At the r²SCAN+SOC level, Hf2Ru5N7 (C2/m) shows a calculated band-gap energy of 0.0 eV.
According to LDA, YAlO3 (yttrium orthoaluminate) (R-3c) (+1.5% biaxial strain in the (0001) plane) has a calculated band-gap energy of 4.9 eV.
At the HSE06 level, Pb2SSe (R-3m) shows a calculated band-gap energy of 0.7 eV. When PbS0.5Se0.5 (alloy, Fm-3m) is measured, the band gap is 0.33 eV (300 K).
According to PBE, Ga2Zr3 (P4/mbm) (+1.5% biaxial strain in the (001) plane) has a calculated band-gap energy of 0.0 eV.
At the PBEsol level, L10 NiFe (P4/mmm) (+2% biaxial strain in the (001) plane) shows a calculated band-gap energy of 0.0 eV.
At the HSE06@PBE level, Hf2KLaO6 (P4/mmm) (at 1.5 GPa) shows a calculated band-gap energy of 5.3 eV.
According to rev-vdW-DF2, HgBr2 (P42/nmc) (-3% biaxial strain in the (001) plane) has a calculated band-gap energy of 1.2 eV. Measurements on unstrained HgBr2 (Cmc21) find a band gap of 3.3 eV.
At the vdW-DF-cx level, Mg2AsBr (R3m) shows a calculated band-gap energy of 0.2 eV.
According to LAK, BaO6SrZr2 (Pmm2) (-0.75% biaxial strain in the (001) plane) has a calculated band-gap energy of 4.0 eV.
At the PBE+D3(BJ) level, a sheet of GaAlTe2 (+0.8% biaxial strain in its plane) shows a calculated band-gap energy of 1.8 eV.
According to r2SCAN, GeS2Se8Sn4 (P3m1) has a calculated band-gap energy of 0.3 eV.
At the PBE level, Mn3Fe9Co4 (Pmmm) (+1.5% uniaxial strain along [001], other dimensions held) shows a calculated band-gap energy of 0.0 eV.